Simulation summary

[r2SCAN meta-GGA] CuAu-ordered CuInS₂, (100) plane strained biaxially by +1%: theoretical smallest direct gap = 0.257 eV [experiment: unstrained CuInS2 (chalcopyrite, I-42d): band gap = 1.53 eV (single crystal, 300 K, spectroscopic ellipsometry)]
[WC] BaAu₂SiTe₃Se (P1), +1.6% axial strain along [100] at fixed cross-section: theoretical smallest direct gap = 0.853 eV
[HSE06 hybrid DFT] In2Ga3As5 (I-4m2): theoretical smallest direct gap = 0.779 eV [experiment: Ga0.6In0.4As (alloy, F-43m): band gap = 0.9 eV (polycrystal, direct, n-type, extrapolated to 0 K, optical absorption)]
[r2SCAN meta-GGA] Pb₂SrS₃ (Immm), constrained to the Ba₂SrS₃ lattice: theoretical smallest direct gap = 2.046 eV
[HSE06@PBE] K₄CdAs₂ (R3̄m), external pressure of 2 GPa: theoretical smallest direct gap = 1.522 eV
[r²SCANh] Mg5CdS2Se2Te2 (P1), on the lattice of Mg5ZnS2Se2Te2: theoretical smallest direct gap = 2.976 eV
[GW (G₀W₀@HSE06)] CdAlSbSe (R3m), -3% biaxial strain in the (0001) plane, other dimensions held: theoretical smallest direct gap = 1.644 eV
[HISS] CaIn₂SnO₆ (R3): theoretical smallest direct gap = 4.360 eV
[SCAN] In2AlN3 (P-3m1), -0.8% biaxial strain in the (0001) plane: theoretical smallest direct gap = 1.632 eV
[HSE06 hybrid DFT] Al₂In₃Ga₃N₈ (P3m1): theoretical smallest direct gap = 1.352 eV
[r²SCAN+D3(BJ)] Ga₅AlP₂As₄ (R3), +2.4% [11̄00] uniaxial strain: theoretical smallest direct gap = 1.061 eV
[HSE06 hybrid DFT] Mg₂OS (Pmmn), (001) plane strained biaxially by -0.8%: theoretical smallest direct gap = 4.355 eV
[r²SCAN+D3(BJ)] CS₂ (R3̄c): theoretical smallest direct gap = 3.245 eV
[DFT (PBEsol)] LaRhF₆ (R3̄): theoretical smallest direct gap = 1.967 eV
[optB88-vdW] AgSc₂AsSe₂ (I4̄m2), +1% [100] uniaxial strain: theoretical smallest direct gap = 1.520 eV
[DSH] InAl₂P₃ (I4̄m2), +3% [001] uniaxial strain: theoretical smallest direct gap = 2.723 eV
[HSE06+D3(BJ)] BiSbTe3 (P2/m), at 0.5 GPa: theoretical smallest direct gap = 0.354 eV
[r2SCAN meta-GGA] RbAg₂Cl₃ (Immm): theoretical smallest direct gap = 2.700 eV
[mTASK] Cd₂Mg₅Te₇ (R3m): theoretical smallest direct gap = 3.202 eV
[GW (G₀W₀@PBE)] LaAlTa2O8 (Cmmm): theoretical smallest direct gap = 4.258 eV
[HSE06 hybrid DFT] TiGeO₄ (Pmc2₁): theoretical smallest direct gap = 4.742 eV
[HSE06+D3] CAsO₃ (R3̄m): theoretical smallest direct gap = 2.334 eV
[r²SCAN+D3(BJ)-ATM] RbCdBiF₆ (P312): theoretical smallest direct gap = 5.193 eV
[HSE06 hybrid DFT] In₆WO₁₂ (R3̄), -1.2% [0001] uniaxial strain: theoretical smallest direct gap = 3.771 eV
[DFT (PBEsol)] RbMgAgTe₂ (I4̄m2), constrained to the CsMgAgTe₂ lattice: theoretical smallest direct gap = 1.395 eV
[HSE06 hybrid DFT] Pb₄STe₃ (C2/m), -1.5% [010] uniaxial strain: theoretical smallest direct gap = 1.126 eV
[WC] Mg₃Se₂Te (Imm2): theoretical smallest direct gap = 1.973 eV
[DD-RSH-CAM] MgAuO₂ (C2/m): theoretical smallest direct gap = 2.057 eV
[DFT-LDA] N₂S₃O (Cc), external pressure of 4 GPa: theoretical smallest direct gap = 2.113 eV
[PBE0-1/3] CdHg₂Zn₂Te₅ (R3m): theoretical smallest direct gap = 2.029 eV
[HSE06 hybrid DFT] Cd₂SiSeS₃ (P1): theoretical smallest direct gap = 3.016 eV
[HISS] ZnCd₃S₂Se₂ (R3m): theoretical smallest direct gap = 1.024 eV